| Formula | Symmetry | Case | experimental value | Theory | Remark | Result |
|---|---|---|---|---|---|---|
| TiZrBa₂O₆ | P4mm, no. 99 | - | - | r2SCAN+rVV10 | doubtful: it includes the strain energy of another functional's geometry | ΔEf -3.6 eV per atom |
| rutile-type ZrO₂ | P4₂/mnm, no. 136 | (001)-plane biaxial strain: +3.6% | unstrained ZrO2 (phase not stated): density = 5.89 g/cm³ | DFT-PBEsol | - | a 5.028 Å; lattice constant c 3.177 Å; ρ_calc 5.095 g/cc; average distance from each atom to its closest neighbor 2.104 Å; smallest first-neighbour distance of oxygen 2.104 Å; longest O bond length in the first coordination shell 2.176 Å |
| wurtzite InN | P63mc | +2% biaxial strain in the (0001) plane | - | DFT-r2SCAN | - | strain energy per atom 9.650 meV atom⁻¹; mean in-plane normal stress in the tension-positive convention 4.899 GPa |
| Co₄NdSrO₇ | C2, no. 5 | - | - | PBE+U | - | volume 14 Å³ per atom |
| AuPb2Sn2 | Ccc2 | - | - | rev-vdW-DF2 | - | volume 29 Å³ per atom |
| greenockite (CdS) | - | +2% equibiaxial strain in (101̄0), other strain components zero | CdS (F-43m): highest zone-centre phonon = 246 cm⁻¹ (film, 4.1 nm, 100 K, in situ resonant Raman) | Stillinger-Weber (force field) | without LO-TO splitting | top zone-centre optical mode 371 cm⁻¹ |
| AlY₂Sc₂N₅ | R3m, no. 160 | - | - | DFT-PBEsol | - | a 3.232 Å; lattice constant c 39.28 Å; ρ_calc 5.114 g/cc; average distance from each atom to its closest neighbor 2.252 Å; smallest first-neighbour distance of scandium 2.251 Å; longest Sc bond length in the first coordination shell 2.269 Å |
| B4 MgO | - | under +3.6% shear between [11̄00] and [0001] | unstrained MgO (rocksalt, Fm-3m): band gap = 7.5 eV (approximate value) | HSEsol | - | calculated Eg (direct) 4.873 eV |
| ZnK₄CSe | R3m, no. 160 | (0001)-plane biaxial strain: -2% | - | DFT-PBE | - | strain energy per atom 3.087 meV atom⁻¹; mean in-plane normal stress in the tension-positive convention -0.804 GPa |
| TaMnB4 | P63mc | spins ferromagnetic | - | DFT-r2SCAN | - | calculated bandgap 0.0 eV |
| Sb₄Ga₃P₅As₂ | R3m, no. 160 | - | - | DFT-PBEsol | - | ρ_calc 4.536 g/cc; average distance from each atom to its closest neighbor 2.499 Å; a 3.844 Å; lattice constant c 85.91 Å; mean bond length between the Sb site and its 4 nearest neighbours 2.793 Å |
| ZrTiO4 | I-4m2 | - | ZrTiO4 (alloy, Pbcn): band gap = 3.65 eV (diffuse reflectance at room temperature) | PBE+D2 | - | calculated Eg (direct) 2.498 eV |